According to DFT (PBEsol), rhombohedral Li2NbAsO6 (R3, no. 146) (under uniaxial strain of +3% in the [0001] direction) has a calculated lowest direct bandgap of 2.943 eV.

According to SevenNet-l3i5 (machine-learned potential), monoclinic Pd3PtGe2Ga2 (Pm, no. 6) has a K0 of 112 GPa.

According to PET-MAD-S 1.6 (machine-learned potential), Se (Pm-3m) has a polycrystalline shear modulus in the Voigt-Reuss-Hill approximation of 17.24 GPa, a Hill Young's modulus EH of 47.97 GPa, a C11 of 123.0 GPa, a C12 of 48.81 GPa, a C44 of 9.74 GPa and a Hill-averaged Poisson ratio of 0.391. In experiments on Se (amorphous), the Young's modulus is 10 GPa and the Poisson's ratio is 0.33. In experiments on Se (hexagonal, P3121), the shear modulus is 9.2 GPa (300 K, Voigt-Reuss-Hill average of measured single-crystal constants).

At the DFT (r2SCAN) level, trigonal hafnium niobium aluminum carbide HfNbAlC (P3m1, no. 156) shows a volume per atom of 15.4 Å3/atom.

According to PET-MAD-S 1.6 (machine-learned potential), monoclinic ordered Ge0.6Sn0.4Te (C2/m, no. 12) has a volume per atom of 29.1 Å3/atom.

According to PET-OMAD-S (machine-learned potential), trigonal hafnium titanium carbide Hf2TiC3 (P-3m1, no. 164) has a K0 of 230 GPa.

According to SevenNet-l3i5 (machine-learned potential), orthorhombic Na2CoGeO4 (Pmn21, no. 31) has a volume per atom of 13.8 Å3/atom. In the lab, Na2CoGeO4 (Pc) shows a volume of 13.38 Å³/atom (diffraction).

At the DFT (PBEsol) level, Mo3Pt (Pm-3m) shows a volume per atom of 15.1 Å3/atom. Experiment gives Mo3Pt (Pm-3n) a volume of 15.50 Å³/atom (diffraction).